First-principles data

compound  symmetry  system  method  result  experimental value
SbBr3  C2/m  -0.8% uniaxial strain along [100]  r²SCAN+D4  V/N 34.1 Å³ per atom  unstrained SbBr3 (P212121): volume = 34.39 Å³/atom (diffraction)
magnesium aluminum oxide spinel  -  -1.5% biaxial strain in the (001) plane, other dimensions held  DFT (PBEsol)  theoretical direct band gap 5.516 eV  -
LaLuAl₂O₆  R32  -  DFT (PBE)  V/N 10.6 Å³ per atom  -
AlB₃N₄  Imm2  at 4 GPa  PET-OMAD-S+D3(BJ) (machine-learned potential)  V/N 8.7 Å³ per atom  -